Q: What does r2SCAN+D4 give for the (100) facet of tetragonal Mg2Cd3Se2Te3 (I-4m2) (6.7 Å thick film)?
A: The surface energy σ is 0.44 J/m².

Q: What does r2SCAN meta-GGA give for orthorhombic BaZnCl4 (Pbcn)?
A: The formation energy is -2.18 eV per atom.

Q: What does HSE06 hybrid DFT give for the (11-20) facet of rhombohedral Hf2CSn (R3m) (9.9 Å thick film)?
A: The work function is 3.57 eV.

Q: What does r2SCAN meta-GGA give for neutral antisite hafnium on the titanium sublattice (HfTi) (next to 4 C and 2 N) in tetragonal HfTi3C2N2 (P4/mmm) (supercell size: 32 atoms)?
A: The DOS within ~0.4 eV of EF is 0.289 states/eV per atom.

Task: estimate the HSE06 hybrid DFT result for scandium on the calcium site (ScCa) (site 3 of 3) in calcium metagermanate wollastonite (1 out of 6).
Answer: theoretical width of the largest electronic gap close to EF 4.915 eV and theoretical highest occupied to lowest unoccupied eigenvalue gap 0.000 eV

Task: estimate the DFT (PBEsol) result for the (010) facet of monoclinic HfNb2Sn (P2_1/m) (3.6 Å thick film).
Answer: surface energy σ 2.09 J/m²

Q: What does DFT (PBEsol) give for Nb substituting for Si in Cu2HgSiS4 (Pmn21) (1 in 4) (remark: doubtful: two programs disagree under PBEsol)?
A: The total spin moment per cell is 0.926 μB and the largest atomic spin magnetic moment is 0.380 μB.

Task: estimate the r2SCAN+D3(BJ)-ATM+SOC result for the (10-10) surface of La6GaSb2 (P-62m) (14.7 Å film).
Answer: work function 2.88 eV

Task: estimate the HSE06 hybrid DFT result for the (010) facet of orthorhombic AgSbSe (Pnma) (4.3 Å thick film).
Answer: ionization potential 5.30 eV

Q: What does PET-MAD-S 1.6 (machine-learned potential) give for Sr3SiCl2 (Immm)?
A: The lowest optical phonon frequency at Γ (imaginary shown as negative) is 49.98 cm-1.

Q: What does LAK give for a neutral titanium vacancy (VTi) (next to 6 Al, 2 Cu and 4 Ti) in orthorhombic Ti6CuAl5 (Cmmm) (supercell size: 36 atoms)?
A: The DOS within ~0.4 eV of EF is 0.837 states/eV per atom.

Q: What does HSE06 hybrid DFT give for the (0001) surface of rhombohedral Ni3Se2 (R32) (14.2 Å film)?
A: The work function is 5.43 eV.

Task: estimate the SevenNet-0 (machine-learned potential) result for a neutral germanium vacancy (VGe) (site 8 of 9) in rhombohedral SnGe9Si6 (R3m) (supercell size: 48 atoms, reference: pure elements).
Answer: energy of formation 1.11 eV

Q: What does DFT (PBEsol) give for the (010) facet of orthorhombic Pb2CdSeTe2 (Imm2) (6.2 Å thick film)?
A: The electron affinity is 3.99 eV.

Q: What does DD-r2SCANH give for rhenium on the scandium site (ReSc) in 2H-ScCuO2 (P6_3/mmc) (25% Re-doped)?
A: The theoretical width of the largest electronic gap close to EF is 0.961 eV, the theoretical highest occupied to lowest unoccupied eigenvalue gap is 0.000 eV, the total spin moment per cell is 2 μB and the largest atomic spin magnetic moment is 1.966 μB.
Measurements on undoped ScCuO2 (3-layer polytype, R-3m) find an optical gap of 3.88 eV (powder, UV-vis absorption spectra).

Task: estimate the vdW-DF3-opt2 result for a neutral H interstitial in Ga2AlN3 (P-4m2) (48-atom cell).
Answer: theoretical width of the largest electronic gap close to EF 2.231 eV and theoretical highest occupied to lowest unoccupied eigenvalue gap 0.000 eV
Experimentally, Ga2AlN3 (alloy, P63mc) has a band gap of 4.09 eV (film, photoluminescence peak).